crystal & space group & case & functional & remark & result & lab value \\
\hline
TaCu$_{2}$Al & P4mm & - & GGA-PBEsol & - & average DOS within approximately ±0.2 eV of the Fermi level 0.384 states/eV per atom; mean magnitude of the group velocity on the Fermi surface 5.719 10⁵ m/s; polycrystalline shear modulus in the Voigt-Reuss-Hill approximation 68.27 GPa; polycrystalline Young's modulus (Hill) 180.2 GPa; elastic stiffness c11 255.2 GPa; elastic stiffness c12 110.0 GPa & - \\
TiNb$_{2}$C$_{2}$ & R$\bar{3}$m & - & r2SCAN+D3(BJ)+SOC & - & average DOS within approximately ±0.2 eV of the Fermi level 0.253 states/eV per atom & - \\
Zr$_{2}$PtCuAl$_{4}$ & Amm2 & - & TM & - & average DOS within approximately ±0.2 eV of the Fermi level 0.561 states/eV per atom & - \\
ZrTa$_{2}$W$_{3}$ & P4/mmm & keeping the ZrTa$_{2}$Nb$_{3}$ lattice & GGA-PBEsol & - & average DOS within approximately ±0.2 eV of the Fermi level 1.049 states/eV per atom; direction-averaged Drude plasma frequency 6.283 eV; in-plane Drude plasma frequency 7.061 eV; c-axis Drude plasma frequency 4.326 eV; ρ$_{0λ}$ averaged over transport directions 6.824 10⁻¹⁶ Ω m²; product of resistivity and electron mean free path in the ab plane 5.404 10⁻¹⁶ Ω m² & - \\
Ba$_{2}$AgCuBi$_{2}$ & P$\bar{6}$m2 & - & HSE06 hybrid DFT & - & average DOS within approximately ±0.2 eV of the Fermi level 0.007 states/eV per atom; polycrystalline shear modulus in the Voigt-Reuss-Hill approximation 25.77 GPa; polycrystalline Young's modulus (Hill) 63.02 GPa; elastic stiffness c11 88.32 GPa; elastic stiffness c12 27.90 GPa; elastic stiffness c13 18.33 GPa & - \\
MoVSi & P4/nmm & - & HSE12 & - & average DOS within approximately ±0.2 eV of the Fermi level 0.403 states/eV per atom & - \\
Zr$_{2}$RuZn & P4/mmm & keeping the Ti$_{2}$RuZn lattice & AM05 & - & average DOS within approximately ±0.2 eV of the Fermi level 0.438 states/eV per atom; mean magnitude of the group velocity on the Fermi surface 4.117 10⁵ m/s & - \\
YRu$_{2}$Ga$_{2}$C & P4/mmm & - & GGA-PBEsol & - & average DOS within approximately ±0.2 eV of the Fermi level 0.508 states/eV per atom; polycrystalline shear modulus in the Voigt-Reuss-Hill approximation 98.11 GPa; polycrystalline Young's modulus (Hill) 248.6 GPa; elastic stiffness c11 387.7 GPa; elastic stiffness c12 127.6 GPa; elastic stiffness c13 87.35 GPa & - \\
ZnLaAg$_{2}$ & R$\bar{3}$m & - & GGA-PBEsol & - & average DOS within approximately ±0.2 eV of the Fermi level 0.715 states/eV per atom; mean magnitude of the group velocity on the Fermi surface 4.918 10⁵ m/s; polycrystalline shear modulus in the Voigt-Reuss-Hill approximation 25.40 GPa; polycrystalline Young's modulus (Hill) 68.02 GPa; elastic stiffness c11 121.6 GPa; elastic stiffness c12 63.83 GPa & - \\
LaPdCuGa & R3m & - & vdW-DF-cx & - & average DOS within approximately ±0.2 eV of the Fermi level 0.691 states/eV per atom; mean magnitude of the group velocity on the Fermi surface 4.289 10⁵ m/s & - \\
CuMnAs & P4/nmm & - & r2SCAN meta-GGA & not the ground state; doubtful: it relaxed to a cell whose proportions differ from the given one's by over 8% & average DOS within approximately ±0.2 eV of the Fermi level 0.364 states/eV per atom; spin polarization around the Fermi energy -16.05 %; largest on-site spin moment 4.196 μB & CuMnAs (tetragonal Cu2Sb type, P4/nmm): ordered moment = 3.6 μB (film, for Mn, 300 K, neutron diffraction) \\
HfNi$_{4}$Pt & F$\bar{4}$3m & - & DFT-LDA & - & average DOS within approximately ±0.2 eV of the Fermi level 1.015 states/eV per atom & - \\